First-principles data

r2SCAN gives Cu₂ScAlO₄ [C2/m, No. 12] (-1% uniaxial strain along [010]) a theoretical minimum vertical band gap of 2.349 eV.
HSE06@PBE predicts that SrSnS₃ [Pnma, No. 62] has a theoretical minimum vertical band gap of 1.371 eV.
PBE0@PBE gives Zn₂STe [P4̄m2, No. 115] a theoretical minimum vertical band gap of 2.461 eV.
HSE06@PBE predicts that MgHgZn₂S₄ [P3m1, No. 156] has a theoretical minimum vertical band gap of 1.867 eV.
HSE06@PBE gives Zn₂SSe [P3m1, No. 156] a theoretical minimum vertical band gap of 2.602 eV.
rev-vdW-DF2 predicts that Ge₂As₂Te₅ [P3̄m1, No. 164] (+4.5% biaxial strain in the (0001) plane, other dimensions held) has a theoretical minimum vertical band gap of 0.360 eV.
HSEsol gives BVO₄ [I4̄, No. 82] a theoretical minimum vertical band gap of 4.381 eV.
HSE06 gives Pb3S2Se [P-3m1] (+1.6% biaxial strain in the (0001) plane) a theoretical minimum vertical band gap of 0.512 eV.
LDA gives Ge₅Si₃ [P3m1, No. 156] (+1% uniaxial strain along [11-20]) a theoretical minimum vertical band gap of 0.186 eV.
HSE06 gives W₂SSe₃ [P3m1, No. 156] a theoretical minimum vertical band gap of 1.766 eV.
PBEsol+D3(BJ) gives AlB₃N₄ [Imm2, No. 44] (at 4 GPa) a theoretical minimum vertical band gap of 2.545 eV.
AM05 gives GeSn₂N₄ [P2₁/m, No. 11] (+2% uniaxial strain along [001], other dimensions held) (remark: doubtful: the gap is so narrow that the bands may be crossed or inverted) a theoretical minimum vertical band gap of 0.142 eV.
LDA predicts that GeSi₅N₈ [Pm, No. 6] (+2.4% biaxial strain in the (010) plane) has a theoretical minimum vertical band gap of 3.794 eV.
PBE+D3(BJ) predicts that bismuthinite (bismuth sulfide) [Pnma, No. 62] (-1.2% biaxial strain in the (001) plane) has a theoretical minimum vertical band gap of 1.292 eV. Experiment gives Bi2S3 (Pnma) a smallest direct gap of 1.7 eV (electrodeposited film).
PBEsol predicts that low quartz (silica) has a theoretical minimum vertical band gap of 5.939 eV. As measured, SiO2 (P42/mnm) has an optical gap of 8.75 eV (single crystal, 290 K, optical absorption threshold).
GW (G0W0@PBE) predicts that Mo₄S₆SeTe [Pm, No. 6] (at 8 GPa) has a theoretical minimum vertical band gap of 1.341 eV.